formula  symmetry  system  method  remark  result  expt.
NbHf2GeO8  C2/m  -  PBEsol  -  enthalpy of formation -2.75 eV atom⁻¹  -
Bi2LaLi3  P-3m1  -1% biaxial strain in the (0001) plane  RPBE  -  lowest q = 0 optical phonon frequency ν_opt (minus sign if imaginary) 59.29 cm-1  -
hexagonal GeSb4Te7  -  -1% biaxial strain in the (0001) plane  rVV10  -  energy relative to the unstrained structure 1.409 meV atom⁻¹; half-trace of the in-plane stress tensor (compression negative) -0.690 GPa  -
shandite Sn2Co3S2  -  +1% biaxial strain in the (0001) plane  PBE  -  volume 16.0 Å³ per atom  unstrained Sn2Co3S2 (R-3m): volume = 15.54 Å³/atom (diffraction)
SnHfZn2O6  R3  +3% shear strain between [0001] and [11-20]  PBE  -  me* 0.28 m0  -
AuNi3  Imm2  +0.5% biaxial strain in the (010) plane  LDA  -  magnetization M 0.39 μB/atom  unstrained Ni0.75Au0.25 (alloy, Fm-3m): saturation moment per atom = 0.32 μB (quenched solid solution, from saturation magnetisation extrapolated to 0 K)
Ge8SSe7  Pm  -  LDA  -  volume 21.5 Å³ per atom  -
Sn5In  F222  +1% biaxial strain in the (001) plane  PBE  -  theoretical bandgap energy 0.00 eV  -
CoPtRu2Si4  Pm  -  PBE  -  volumetric mass density 8.734 g/cm³; ⟨dNN⟩ 2.380 Å; unit cell dimension a 5.593 Å; b-axis length 3.056 Å; unit-cell parameter c 6.323 Å; angle between the a and c axes of the conventional cell 90.34 degrees  -
YCl3  -  sheet  r2SCAN  -  hole effective mass (harmonic mean over directions) 2.977 m0  -
NiW  R-3m  -  PBE  without LO-TO splitting  maximum zone-center phonon frequency (no LO-TO splitting) 245 cm-1  -
BaSrZrHfO6  F-43m  -  SCAN  -  theoretical bandgap energy 3.96 eV  -
Sc2YLaO6  P4/mmm  -  PBEsol  -  hole effective mass (harmonic mean over directions) 0.693 m0  -
Hg2Pt  P4/mmm  +3% uniaxial strain along [110]  vdW-DF2  -  density of states within about 0.2 eV of the Fermi energy 0.306 states/eV per atom; energy relative to the unstrained structure 2.230 meV atom⁻¹; uniaxial stress (+ tensile, − compressive) 0.950 GPa  -
ZnMgO2  R3m  +1.5% biaxial strain in the (0001) plane  WC  -  lowest q = 0 optical phonon frequency ν_opt (minus sign if imaginary) 129.0 cm-1  -
SnGe3Si2N8  Pm  -  PBE  -  shortest bond length from Ge to its first coordination sphere 1.848 Å; distance from germanium to the furthest atom in its first coordination sphere 1.889 Å  -
GeHfO4  P63mc  P3m1 order with 100% unlike pairs  r2SCAN  -  configurational energy (P-6m2 ordering taken as zero) -17.24 meV atom⁻¹  -
VCrSi2  P21  -  LDA  -  theoretical bandgap energy 0.00 eV  -
AgCuSn2  P-3m1  -  PBE  -  density of states within about 0.4 eV of the Fermi energy 0.336 states/eV per atom  -
AlNi2O4  I4_1/amd  -  HSEsol  not the ground state  theoretical bandgap energy 0.00 eV  -
Cd3S2Se  P3m1  +2% uniaxial strain along [0001]  PBEsol  -  mean lateral strain ε_lat -0.615 %  -
lithium formate monohydrate (LiCH3O3)  -  -1% biaxial strain in the (001) plane  optB88-vdW  doubtful  hole effective mass (harmonic mean over directions) 5.047 m0  -
Ru4GeSi3  R3  +4.5% biaxial strain in the (11-20) plane  PET-OMat-S (machine-learned potential)  -  energy relative to the unstrained structure 53.43 meV atom⁻¹; half-trace of the in-plane stress tensor (compression negative) 13.05 GPa  -
ScAlN2  P3m1  -  PBEsol  -  volume 9.7 Å³ per atom  -